{"compound": "Li8Se3O", "space_group": "Pm-3m", "method": "RPBE", "formation energy [eV per atom]": -1.2}
{"compound": "BaAu4P2", "space_group": "R-3m", "method": "DFT-PBE", "formation energy [eV per atom]": -0.3}
{"compound": "rhombohedral KNbO3", "space_group": "R3m", "method": "SevenNet-0 (machine-learned potential)", "volume [Å³ per atom]": 14, "lab value": "KNbO3 (P4mm): volume = 12.98 Å³/atom (diffraction)"}
{"compound": "hexagonal B2Ta", "system": "on the lattice of MoB2", "method": "DFT-PBEsol", "elastic Debye temperature [K]": 699.8, "lab value": "unstrained B2Ta (P6/mmm): Debye temperature = 452 K (calorimetric, low temperature, acoustic modes only convention, low-temperature heat capacity)"}
{"compound": "hexagonal-diamond Ge", "space_group": "P6_3/mmc", "method": "DFT (LDA)", "lowest optical phonon at the zone centre (negative if imaginary) [cm⁻¹]": 53.77}
{"compound": "orthorhombic CoNiOsSi6", "space_group": "Imm2", "method": "MACE-MPA-0 (machine-learned potential)", "volume [Å³ per atom]": 14}
{"compound": "hexagonal MoReS4", "space_group": "P-6m2", "system": "at 1 GPa", "method": "optB86b-vdW", "density of states within about 0.2 eV of the Fermi level [states/eV per atom]": 0.578, "spin polarisation near the Fermi level [%]": 15.67, "largest spin moment on one atom [μB]": 0.372}
{"compound": "In3GaO6", "space_group": "R3", "system": "+1.2% biaxial strain in the (0001) plane", "method": "DFT-PBE", "lattice constant a [Å]": 5.514, "lattice constant c [Å]": 14.28, "density [g/cm³]": 6.760, "mean distance to the nearest neighbour [Å]": 2.086, "shortest distance from O to its first shell of neighbours [Å]": 2.006, "longest distance from O to its first shell of neighbours [Å]": 2.323}
{"compound": "monoclinic GeOP2Si", "space_group": "P2_1", "system": "+1% biaxial strain in the (010) plane", "method": "HSE06@PBE", "theoretical band gap [eV]": 2.1}
{"compound": "cubic SrSnO3", "space_group": "Pm-3m", "method": "CHGNet 0.3.0 (machine-learned potential)", "volume [Å³ per atom]": 14, "lab value": "SrSnO3 (Pnma): volume = 13.07 Å³/atom (diffraction)"}
{"compound": "ZnV2O6", "space_group": "C2", "system": "+1.5% biaxial strain in the (001) plane", "method": "DFT-PBE", "hole mass (harmonic mean over directions) [m_e]": 2.338}
{"compound": "MnBr2", "space_group": "C2/m", "system": "at 3 GPa", "method": "rev-vdW-DF2", "largest spin moment on one atom [μB]": 4.332, "lab value": "MnBr2 (CdI2 type, P-3m1) at ambient pressure: ordered moment = 5 μB (for Mn)"}